formula; symmetry; method; remark; theoretical band gap [eV]; observed
ScPSe2S2; P-1; HSE06; -; 2.08; -
Rb₂CuNiO₄; No. 43; HSE06; -; 2.78; -
LiTl₂PaSe₄; No. 10; HSE06; -; 1.43; -
Rb₂LiFeMo₃O₁₂; No. 62; HSE06; -; 4.00; -
C18H36Cl4N8O6Pt; P-1; HSE06; -; 3.29; -
chrysene (C₁₈H₁₂); -; r2SCAN+rVV10; -; 2.53; optical gap = 3.3 eV (20 K, transmission EELS)
TlAgScBr₆; No. 5; HSE06; -; 0.71; -
Ni₁₃Au₃; No. 38; r²SCAN; -; 0.00; -
Rb₂MnU₃O₁₁; No. 167; HSE06; -; 3.09; -
LuYO₃; No. 62; HSE06; -; 6.11; -
FrGaH₄; No. 137; HSE06; -; 5.75; -
KCe(CO₃)(PO₄); No. 4; HSE06; -; 2.81; -
Ba₃Pb₂SbO₉; No. 2; r²SCAN; -; 0.00; -
Rb₂PtUO₆; No. 225; HSE06; -; 2.72; -
Ca₂CdBr₆; No. 12; HSE06; -; 4.37; -
PbLa₂S₄; No. 122; r²SCAN; -; 2.44; -
KHS2O7; P21/c; HSE06; -; 7.58; -
SrSnS₃; No. 62; GW (G₀W₀@r2SCAN); -; 1.83; -
RbBa₂US₅; No. 71; HSE06; -; 2.16; -
Li₃TmBi₂Se₆; No. 12; HSE06; 4f levels left out; 2.20; -
Na3Y2CrO6; C2/m; HSE06; -; 4.80; -
PdSeO₃; No. 11; HSE06; -; 2.84; PdSeO3 (P21/m): optical gap = 2.71 eV (nanostructure, 2 layers, UV-vis absorption)
Bi₅Ti₂O₁₂; No. 12; HSE06; -; 0.47; -
BaB₂S₆; No. 64; HSE06; -; 3.60; -